First-principles data

We ran PBE on the Fe-Pd compound Fe₄Pd (R-3m, rhombohedral) and found that its density is 8.628 g/cm3, its nearest-neighbor distance averaged over all atoms is 2.472 Å, its cell parameter a is 4.148 Å, its c-axis length is 12.78 Å and its average Pd-site bond length (8 nearest neighbors) is 2.576 Å.
When the indium gallium antimonide In₂GaSb₃ (Imm2, orthorhombic) is calculated with optB88-vdW, the cell volume per atom is 34.7 Å^3/atom.
When the ruthenium cobalt nickel silicide Ru₂CoNiSi₈ (R3m, rhombohedral) is calculated with SevenNet-l3i5 (machine-learned potential), the arithmetic mean of the Voigt and Reuss shear moduli is 24.27 GPa, the VRH Young's modulus is 69.32 GPa, the elastic stiffness c11 is 173.9 GPa, the elastic stiffness c12 is 138.4 GPa, the elastic stiffness c13 is 154.5 GPa and the elastic stiffness c33 is 248.8 GPa.
When Mn3FeSi4 (R3) is calculated with revPBE, the cell volume per atom is 11.5 Å^3/atom.
When the zirconium palladium silicide ZrPdSi₂ (Pmc2₁, orthorhombic) is calculated with PET-OMat-S (machine-learned potential), the ΔEf is -0.56 eV atom⁻¹.
When the manganese nickel phosphide MnNiP (P-62m, hexagonal) (+3% biaxial strain parallel to (0001), zero out-of-plane strain) is calculated with RPBE, the magnetic moment per atom is 0.78 μB/atom.
When GeRuSe₄ (Cmmm, orthorhombic) (under 1 GPa pressure) is calculated with rSCAN, the DOS near EF (about ±0.2 eV) is 0.730 states/eV per atom.
When B2 CuTi (Pm-3m, cubic) is calculated with LDA (remark: doubtful), the magnetic moment per atom is 0.28 μB/atom.
We ran PET-MAD-S 1.6 (machine-learned potential) on the niobium titanium oxide NbTiO₄ (Pmn2₁, orthorhombic) and found that its minimum optical phonon frequency ω_min at the Γ point (imaginary modes negative) is 104.4 cm⁻¹.
When the manganese iron boride MnFeB₂ (Pmc2₁, orthorhombic) is calculated with RPBE, the magnetic moment per atom is 0.83 μB/atom. In the lab, MnFeB2 (alloy, Pnma) shows a saturation moment per atom of 0.6816 μB (magnetometry).
When the cadmium zinc oxide CdZn₂O₃ (Imm2, orthorhombic) is calculated with HSE06@PBE, the calculated direct gap Eg,dir is 1.662 eV.
When the iridium lead selenide Ir₃Pb₂Se₂ (R-3m, rhombohedral) is calculated with MACE-MPA-0 (machine-learned potential) (remark: doubtful: it relaxed to a cell whose proportions differ from the given one's by over 8%), the cell volume per atom is 21.0 Å^3/atom.
When the potassium cadmium antimonide KCdSb (P4/nmm, tetragonal) is calculated with PET-OMat-S (machine-learned potential), the cell volume per atom is 33.3 Å^3/atom.
When Sc2Zr3Al3 (Amm2) (on the lattice of Lu2Zr3Al3) is calculated with PBE, the calculated band-gap energy is 0.00 eV.
We ran rigid-ion Morse (force field) on ordered BaZr₀.₅Ti₀.₅O₃ (P4/mmm, tetragonal) (-1.5% isotropic strain within the (001) plane) and found that its ΔE vs. the undeformed cell is 6.809 meV/atom and its direction-averaged in-plane stress σip (positive for tension) is -5.420 GPa.
We ran PBEsol on V4Co4N (Imm2) and found that its magnetic moment per atom is 0.12 μB/atom.
When ordered SrHf₀.₅Ti₀.₅O₃ (Amm2, orthorhombic) (-2% isotropic strain within the (001) plane) is calculated with PBEsol, the ΔE vs. the undeformed cell is 11.34 meV/atom and the direction-averaged in-plane stress σip (positive for tension) is -6.939 GPa.
When the bismuth titanium aluminum oxide Bi₂TiAlO₆ (Fm-3m, cubic) is calculated with SevenNet-0 (machine-learned potential) (remark: without LO-TO splitting), the maximum zone-center phonon frequency (no LO-TO splitting) is 703 cm⁻¹.
We ran rev-vdW-DF2 on Al3B5N8 (Imm2) (remark: doubtful) and found that its reciprocal of the direction-averaged inverse hole effective mass is 1.136 m_e.
When SnMgS2 (P4/mmm) is calculated with LDA (remark: without LO-TO splitting), the maximum zone-center phonon frequency (no LO-TO splitting) is 191 cm⁻¹.
We ran LAK on the Ru-Co-Ni compound RuCoNi (I4mm, tetragonal) and found that its DOS near EF (about ±0.2 eV) is 0.769 states/eV per atom, its mean magnitude of the group velocity on the Fermi surface is 3.924 10⁵ m/s, its near-EF spin polarization is -21.67 % and its highest spin moment of any atom is 2.023 μ_B.
We ran MACE-MPA-0 (machine-learned potential) on ordered NiGe₀.₁₂₅Si₀.₈₇₅ (Cm, monoclinic) (-0.5% isotropic strain within the (001) plane) and found that its cell volume per atom is 12.2 Å^3/atom.
We ran PBEsol on ordered In₀.₇₅Ga₀.₂₅Te (I422, tetragonal) (-1.6% [001] uniaxial strain) and found that its average lateral strain is 0.477 %.
We ran PBEsol on wurtzite CdSe (P63mc) (-1.5% uniaxial strain along [0001]) and found that its ΔE vs. the undeformed cell is 1.232 meV/atom and its uniaxial stress (tension positive) is -0.872 GPa.
We ran HSE06 on α-SnSe and found that its calculated direct gap Eg,dir is 1.148 eV. In experiments on it, the smallest direct gap is 1.07 eV (orthorhombic (GeS-type, Pnma), single crystal, 20 K, photoreflectance).
We ran PBEsol+SOC on TaWReP3 (Cm) and found that its DOS near EF (about ±0.2 eV) is 0.417 states/eV per atom.
We ran PBE0@PBE on ordered InGa₀.₅Al₀.₅O₃ (R3, rhombohedral) (+3% shear, axes [11-20] and [1-100]) and found that its calculated band-gap energy is 4.46 eV.
When the zirconium iron germanide Zr₂Fe₃Ge (P6₃/mmc, hexagonal) is calculated with PBE, the cell volume per atom is 14.8 Å^3/atom.
When Hf₄CN₃ (Pmmm, orthorhombic) is calculated with SevenNet-l3i5 (machine-learned potential), the arithmetic mean of the Voigt and Reuss shear moduli is 129.4 GPa and the VRH Young's modulus is 330.1 GPa.
When AuAlTe2 (R-3m) is calculated with r2SCAN (remark: doubtful: it includes the strain energy of another functional's geometry), the ΔEf is -0.18 eV atom⁻¹.
When the platinum mercury telluride Pt₂HgTe₃ (P-3m1, trigonal) (-3% isotropic strain within the (0001) plane) is calculated with PBEsol, the cell volume per atom is 23.6 Å^3/atom.
We ran PBEsol on ordered Hg₀.₅Zn₀.₅S (P2, monoclinic) and found that its cell parameter a is 6.815 Å, its b-axis lattice constant is 3.893 Å, its c-axis length is 8.955 Å, its density is 6.922 g/cm3, its nearest-neighbor distance averaged over all atoms is 2.378 Å and its lattice parameter β (conventional cell) is 90.09 °.